| Crystal | Symmetry | Case | Theory | Cell volume per atom [Å³ per atom] | lab value |
|---|---|---|---|---|---|
| hexagonal Ni₃AuSn₂ | P6₃/mmc | (0001)-plane biaxial strain: +0.75% | MACE-MPA-0 (machine-learned potential) | 17 | - |
| monoclinic HfGeN₂O | Cc | (001)-plane biaxial strain: -0.5% | PET-MAD-S 1.6+D3(BJ) (machine-learned potential) | 17 | - |
| WPSe5 | C2/c | - | DFT-PBEsol | 24 | - |
| NaFeF6 | R-3 | - | PET-OMat-S (machine-learned potential) | 13 | - |
| monoclinic In₅Ga₃P₄As₄ | Cm | (010)-plane biaxial strain: +0.5% | SevenNet-0 (machine-learned potential) | 26 | - |
| tetragonal Cr₂NiAg | P4/mmm | - | DFT-PBEsol | 13 | - |
| tetragonal NbW₇ | P4/mmm | P = 12 GPa | HISS+SOC | 15 | - |
| tetragonal Ti₂RuSi₂ | P4/mbm | -0.8% strain applied along the [100] axis | DFT-r2SCAN | 14 | - |
| calcite-type indium(III) borate | - | -2% strain applied along the [11̄00] axis | PET-OMat-S (machine-learned potential) | 11 | unstrained InBO3 (R-3c): volume = 10.36 Å³/atom (296 K, diffraction) |
| tetragonal Ta₄CoFe₃ | P4/mmm | - | DFT-r2SCAN | 14 | - |
| orthorhombic Nb₃W | Immm | - | DFT-r2SCAN | 17 | - |
| orthorhombic Nd₂Ru₂Al | Immm | P = 5 GPa | DFT-PBEsol | 19 | - |